1. KTlPb$_{2}$Cl$_{6}$ (R3), +1% equibiaxial strain in (10$\bar{1}$0): r2SCAN lattice constant c 19.30 Å, density 4.288 g/cm³, mean distance to the nearest neighbour 2.926 Å, shortest distance from K to its first shell of neighbours 3.145 Å, longest distance from K to its first shell of neighbours 3.237 Å, strain normal to the (10-10) plane -1.278 %
2. β-Sn (I4$_{1}$/amd), uniaxial [100] strain of -2.4%: r2SCAN lattice constant c 3.207 Å, density 7.182 g/cm³, mean distance to the nearest neighbour 3.040 Å, shortest distance from Sn to its first shell of neighbours 3.040 Å, longest distance from Sn to its first shell of neighbours 3.207 Å, mean transverse strain 1.006 %; vs measured: unstrained Sn (white tin, tetragonal, I41/amd): a = 5.831, c = 3.182 Å; unstrained Sn (β (white), I41/amd): density 7290 kg/m³ (293 K)
3. AgAlSe2O8 (C2/m): r2SCAN (remark: doubtful: two programs disagree under PBEsol) lattice constant c 7.238 Å
4. DyAlO3 (R-3c): PBEsol (remark: doubtful) lattice constant c 12.62 Å
5. wurtzite ZnS (P63mc), +1% biaxial strain in the (10-10) plane: r2SCAN lattice constant c 6.307 Å, density 4.086 g/cm³, mean distance to the nearest neighbour 2.339 Å, shortest distance from Zn to its first shell of neighbours 2.339 Å, longest distance from Zn to its first shell of neighbours 2.350 Å, strain normal to the (10-10) plane -0.821 %; vs measured: unstrained ZnS (2H wurtzite, P63mc): a = 3.823, c = 6.256 Å (pure end member of linear composition fit); unstrained ZnS (wurtzite 2H, P63mc): density 4.09 g/cm³ (X-ray density)
6. SnPb4Se4Te (R3m): r²SCAN+rVV10 (remark: doubtful: two programs disagree under rVV10) lattice constant c 53.48 Å
7. Ti$_{4}$WCu$_{3}$ (P4/mmm): PBEsol (remark: doubtful) lattice constant c 11.95 Å
8. NbAs (I4$_{1}$md), +2.4% equibiaxial strain in (100): r2SCAN lattice constant c 12.07 Å, density 7.710 g/cm³, mean distance to the nearest neighbour 2.645 Å, shortest distance from As to its first shell of neighbours 2.642 Å, longest distance from As to its first shell of neighbours 2.665 Å, strain normal to the (100) plane -2.043 %; vs measured: unstrained NbAs (tetragonal, I41md): a = 3.454, c = 11.684 Å (powder, 300 K, synchrotron XRD), density 7.93 g/cm³
9. D022 VAl$_{3}$, uniaxial [100] strain of -0.8%: r2SCAN lattice constant c 8.249 Å, density 3.807 g/cm³, mean distance to the nearest neighbour 2.641 Å, shortest distance from Al to its first shell of neighbours 2.641 Å, longest distance from Al to its first shell of neighbours 2.792 Å, mean transverse strain 0.202 %; vs measured: unstrained VAl3 (D0_22, I4/mmm): a = 3.78, c = 8.33 Å
10. gamma-TiCu, -1.2% equibiaxial strain in (100): r2SCAN lattice constant c 5.792 Å, density 6.627 g/cm³, mean distance to the nearest neighbour 2.575 Å, shortest distance from Cu to its first shell of neighbours 2.537 Å, longest distance from Cu to its first shell of neighbours 2.686 Å, strain normal to the (100) plane 1.402 %; vs measured: unstrained TiCu (amorphous): density 6.25 g/cm³; unstrained TiCu (γ, B11, P4/nmm): a = 3.11, c = 5.89 Å
11. NbRuSi (P$\bar{6}$m2), +3% equibiaxial strain in (10$\bar{1}$0): r2SCAN lattice constant c 3.000 Å, density 8.029 g/cm³, mean distance to the nearest neighbour 2.520 Å, shortest distance from Ru to its first shell of neighbours 2.390 Å, longest distance from Ru to its first shell of neighbours 2.449 Å, strain normal to the (10-10) plane -2.317 %
12. TlAgNa2Br3Cl3 (P1, no. 1): r2SCAN (remark: doubtful: a label or description may not fit the structure that was computed) lattice constant c 7.481 Å
13. rhombohedral BaTiO3 (R3m), -0.8% uniaxial strain along [1-100]: r2SCAN lattice constant c 6.983 Å, density 5.979 g/cm³, mean distance to the nearest neighbour 2.068 Å, shortest distance from O to its first shell of neighbours 1.875 Å, longest distance from O to its first shell of neighbours 1.942 Å, mean transverse strain 0.270 %; vs measured: unstrained BaTiO3 (R3m): a = 5.655, c = 6.955 Å (diffraction); unstrained BaTiO3 (tetragonal, P4mm): density 6.06 g/cm³ (single crystal, 299 K)
14. rutile HfO$_{2}$: r2SCAN lattice constant c 3.220 Å, mean distance to the nearest neighbour 2.087 Å, mean distance from Hf to its 6 nearest neighbours 2.090 Å
15. Ba$_{2}$SrH$_{3}$O$_{3}$Br$_{3}$ (R3), uniaxial [11$\bar{2}$0] strain of +2%: r2SCAN lattice constant c 15.29 Å, density 4.241 g/cm³, mean distance to the nearest neighbour 1.836 Å, shortest distance from O to its first shell of neighbours 0.967 Å, longest distance from O to its first shell of neighbours 0.967 Å, mean transverse strain -0.774 %
16. InAlPSb (R3m), -1.2% uniaxial strain along [1-100]: r2SCAN lattice constant c 42.09 Å, density 4.480 g/cm³, mean distance to the nearest neighbour 2.530 Å, shortest distance from Sb to its first shell of neighbours 2.624 Å, longest distance from Sb to its first shell of neighbours 2.815 Å, mean transverse strain 0.334 %
17. Se2S (C2): r²SCAN+D3(BJ) lattice constant c 4.808 Å, density 4.006 g/cm³, mean distance to the nearest neighbour 2.227 Å, β of the conventional cell 90.63 °, shortest distance from Se to its first shell of neighbours 2.227 Å, longest distance from Se to its first shell of neighbours 2.383 Å
18. Ag2Se (Cmcm): r2SCAN (remark: doubtful) lattice constant c 7.519 Å
19. Ti$_{3}$Si$_{4}$C$_{7}$ (R3m), -2% equibiaxial strain in (10$\bar{1}$0): r2SCAN lattice constant c 54.52 Å, density 3.614 g/cm³, mean distance to the nearest neighbour 1.903 Å, shortest distance from Ti to its first shell of neighbours 1.957 Å, longest distance from Ti to its first shell of neighbours 2.049 Å, strain normal to the (10-10) plane 1.130 %
20. GaBP$_{2}$ (P$\bar{4}$m2), uniaxial [100] strain of -0.8%: r2SCAN lattice constant c 5.155 Å, density 3.801 g/cm³, mean distance to the nearest neighbour 2.107 Å, shortest distance from P to its first shell of neighbours 2.043 Å, longest distance from P to its first shell of neighbours 2.292 Å, mean transverse strain 0.130 %
21. Na$_{2}$TaBiO$_{6}$ (R3), -0.8% equibiaxial strain in (10$\bar{1}$0): r2SCAN lattice constant c 13.71 Å, density 7.205 g/cm³, mean distance to the nearest neighbour 2.050 Å, shortest distance from Na to its first shell of neighbours 2.303 Å, longest distance from Na to its first shell of neighbours 2.322 Å, strain normal to the (10-10) plane 0.598 %
22. beta-cristobalite SiO$_{2}$ (I$\bar{4}$2d), +1.5% equibiaxial strain in (100): r2SCAN lattice constant c 7.435 Å, density 2.137 g/cm³, mean distance to the nearest neighbour 1.613 Å, shortest distance from Si to its first shell of neighbours 1.612 Å, longest distance from Si to its first shell of neighbours 1.615 Å; vs measured: unstrained SiO2 (hexagonal quartz-like): density 2.65 g/cm³; unstrained SiO2 (β-cristobalite, I-42d): a = 5.07, c = 7.17 Å
23. SrAg$_{4}$Sb$_{2}$ (R$\bar{3}$m), uniaxial [11$\bar{2}$0] strain of +2%: r2SCAN lattice constant c 25.27 Å, density 7.639 g/cm³, mean distance to the nearest neighbour 2.904 Å, shortest distance from Sr to its first shell of neighbours 3.376 Å, longest distance from Sr to its first shell of neighbours 3.826 Å, mean transverse strain -0.722 %; vs measured: unstrained SrAg4Sb2 (trigonal CaCu4P2-type, R-3m): a = 4.74, c = 25.029 Å (hexagonal setting, X-ray diffraction)
24. alpha-GeTe (R3m), -2.4% equibiaxial strain in (10$\bar{1}$0): r2SCAN lattice constant c 10.76 Å, density 5.972 g/cm³, mean distance to the nearest neighbour 2.773 Å, shortest distance from Ge to its first shell of neighbours 2.773 Å, longest distance from Ge to its first shell of neighbours 3.354 Å; vs measured: unstrained GeTe (R3m): density 6.14 g/cm³; unstrained GeTe (rhombohedral, R3m): c = 10.67 Å (powder XRD refinement)